compound  space group  system  method  remark  result  measured
IrNiSi2 (100)  Pmn21, no. 31  3.5-Å-thick slab  DFT-PBE  -  vacuum work function 4.55 eV  -
TiZnRh2  P4/mmm, no. 123  -  DFT-PBE  -  density of states within about 0.4 eV of the Fermi energy 0.198 states/eV per atom  -
ZrPt2Se2S4  -  2D sheet  DFT-PBE  -  electron effective mass m* 0.78 m_0  -
MgGeN2 (11-20)  P3m1, no. 156  12.8-Å-thick slab  PBE0@PBE  -  calculated direct band gap 2.632 eV  MgGeN2 (Pna21): band gap = 4.28 eV (film, optical transmittance)
ZrPCl  P3m1, no. 156  neutral Zr self-interstitial, biaxial ε_∥ = +0.8% on (0001), 27 atoms/cell  DFT (LDA)  doubtful  net μ_spin per cell 0.000 μB  -
In4AlP3As2 (11-20)  R3m, no. 160  4.1-Å-thick slab  DFT-PBE  -  calculated energy gap 1.84 eV  -
Li5NbO5  C2/m, no. 12  -  DFT-PBEsol  -  unit cell dimension a 9.646 angstrom; lattice parameter b 4.006 angstrom; c 5.777 angstrom  -
alpha-Bi (0001)  -  7.8-Å-thick slab  DFT-PBE  doubtful: it includes the strain energy of another functional's geometry  E_surf 0.14 J m⁻²  Bi (phase not stated): mean surface energy = 0.5 J/m² (513 K)